Simulation summary

According to DFT (r2SCAN), TaHf3O (space group No. 221) (+1.5% uniaxial strain along [110]) has a mean density of states in a window of roughly ±0.2 eV centred on EF of 0.440 states/eV per atom, an E(ε) − E(0) of 2.742 meV atom⁻¹ and a uniaxial tensile stress (negative in compression) of 3.356 GPa.

At the hybrid DFT (HSE06) level, CoB (space group Cmcm) (remark: doubtful: it includes the strain energy of another functional's geometry) shows an E_form of -0.09 eV per atom.

According to hybrid DFT (HSE06), ordered In0.2Ga0.8P (space group No. 160) (+2% uniaxial strain along [0001]) has a calculated minimum direct band gap of 1.871 eV.

At the PBEsol on HSE06 bands+SOC level, Ba3As2 (space group No. 164) shows a one-third of the trace of the electron mobility tensor at 300 K of 72.02 cm²/(V s), a basal-plane component of the electron mobility tensor at 300 K of 73.59 cm²/(V s), a c-axis electron mobility μn (300 K) of 68.89 cm²/(V s), a p-type carrier mobility at 300 K (orientational average) of 48.83 cm²/(V s), an in-plane (ab) hole mobility at 300 K of 25.39 cm²/(V s) and a μh along c at 300 K of 95.69 cm²/(V s).

According to DFT (PBEsol), Pd4Mo (space group No. 166) (-0.75% biaxial strain in the (0001) plane) (remark: without LO-TO splitting) has a highest optical phonon frequency at Γ of 246 1/cm.

According to DFT (LDA), NiRbSe2 (space group No. 119) has an E_form of -0.50 eV per atom.

At the DD-RSH-CAM level, MgGeP2O8 (space group No. 12) shows a calculated minimum direct band gap of 8.203 eV.

At the PET-OMAD-S (machine-learned potential) level, Ti2TaN3 (space group No. 38) shows a G_VRH of 178.1 GPa, an aggregate Young's modulus Y (VRH) of 436.5 GPa, a Hill-averaged Poisson ratio of 0.226, a longitudinal wave velocity of the polycrystalline aggregate of 7.503 km/s, a polycrystalline transverse sound velocity of 4.466 km/s and an elastic Debye temperature θD of 686.0 K.

At the optB86b-vdW level, In4AlSb3P2 (space group Cm) (+1% biaxial strain in the (001) plane) shows a calculated band gap of 0.00 eV.

At the hybrid DFT (HSE06) level, Ba2GeO4 (space group I4/mmm) (+1% uniaxial strain along [001]) shows an avg. transverse strain εT of -0.251 %.

At the GW (G₀W₀@r2SCAN) level, Sn4SiGe3Se12 (space group P1) shows a calculated band gap of 1.81 eV.

According to DFT (LDA), InPdAgLa (space group No. 160) (remark: doubtful: it includes the strain energy of another functional's geometry) has an E_form of -0.52 eV per atom.

According to r2SCAN+D3(BJ), 1T-NbTe2 (+2.25% uniaxial strain along [11-20]) has a mean density of states in a window of roughly ±0.2 eV centred on EF of 0.644 states/eV per atom, a Fermi-surface average of vF of 4.421 10⁵ m/s, an E(ε) − E(0) of 3.858 meV atom⁻¹ and a uniaxial tensile stress (negative in compression) of 2.076 GPa.

According to r2SCAN0, Co2BaF6 (space group No. 162) (+2.4% uniaxial strain along [11-20]) has a calculated band gap of 6.41 eV.

At the DFT (PBEsol) level, GaNi2Ti (space group No. 123) shows a volume of 12.6 Å3/atom. Experiment gives GaNi2Ti (Fm-3m) a volume of 12.71 Å³/atom (diffraction).

According to hybrid DFT (HSE06), NiRh3La2 (space group No. 166) has a mean density of states in a window of roughly ±0.2 eV centred on EF of 0.440 states/eV per atom, a G_VRH of 41.43 GPa, an aggregate Young's modulus Y (VRH) of 113.0 GPa, a c11 of 202.6 GPa, a c12 of 102.6 GPa and a c13 of 102.8 GPa.